According to DFT (PBEsol), Ti2MnVPt4 (Cmmm) (remark: doubtful) has an E_form of -0.72 eV atom⁻¹.
At the r2SCAN+D3(BJ) level, TeO3 (tellurium trioxide) (R-3c) (-4.5% biaxial strain in the (11-20) plane) shows a lowest q = 0 optical phonon frequency ν_opt (minus sign if imaginary) of 220.9 cm^-1, a one-third of the trace of the high-frequency dielectric tensor of 4.368 and a direction-averaged n(0) of 2.090.
At the SCAN+rVV10 level, rutile stannic oxide shows a relative energy E_rel (reference: Pnma structure) of -164.8 meV atom⁻¹.
According to r2SCAN meta-GGA, rhombohedral KNbO3 (R3m) (+3% shear strain between [11-20] and [1-100]) has a strain energy E_s of 2.685 meV atom⁻¹ and a shear stress τ of 2.212 GPa.
According to HSE06 hybrid DFT, SnGe2Pb5 (R3m) has a density of states within about 0.2 eV of the Fermi energy of 0.167 states/eV per atom.
According to rev-vdW-DF2, NbV2Si6 (C222) has a calculated band-gap energy of 0.00 eV.
At the r2SCAN meta-GGA level, β-yttrium pyrosilicate (C2/m) (+1.5% biaxial strain in the (100) plane) shows a V/N of 13.3 Å3/atom. In the lab, unstrained Y2Si2O7 (C2/m) shows a volume of 12.91 Å³/atom (100 K, diffraction).
At the HSE06+D3 level, ICl (iodine chloride) (Cmcm) shows a lowest q = 0 optical phonon frequency ν_opt (minus sign if imaginary) of 39.04 cm^-1.
According to DFT (PBEsol), La2PdZnO6 (R-3) has a Θ_D (elastic) of 380.2 K.
According to HSE06 hybrid DFT, Sc2IrAg (Fm-3m) (on the lattice of Sc2IrCu) has a density of states within about 0.2 eV of the Fermi energy of 0.382 states/eV per atom and an average electron speed at the Fermi level of 6.434 10⁵ m/s.
At the r2SCAN meta-GGA level, Sn2AuI7 (P-1) shows a density of 5.450 g/cm^3, a mean nearest-neighbour (NN) spacing of 2.851 Å, an a of 4.635 Å, a unit-cell edge length b of 7.554 Å, a length of lattice vector c of 12.38 Å and an average bond length from Sn to its 8 closest atoms of 3.430 Å.
According to SevenNet-l3i5+D3(BJ) (machine-learned potential), NbRhPb (F-43m) has a V/N of 20.2 Å3/atom.
According to PET-OMAD-S (machine-learned potential), AgAl3 (Pmmm) (on the lattice of NiAl3) (remark: without LO-TO splitting) has a highest optical phonon frequency at Γ of 414 cm^-1.
According to r2SCAN50+SOC, HgZn4STe4 (R3m) (+1% uniaxial strain along [1-100]) has a calculated smallest valence-to-conduction band gap at the same k-point of 2.679 eV, a strain energy E_s of 0.547 meV atom⁻¹ and an axial stress under uniaxial loading (tensile positive) of 0.636 GPa.
According to PET-OMat-S (machine-learned potential), Au2AgInSb (P3m1) has a V/N of 23.2 Å3/atom.
According to r2SCAN meta-GGA, CaHfIr2Al (I-4m2) has a (ρλ)_c of 14.65 10⁻¹⁶ Ω m².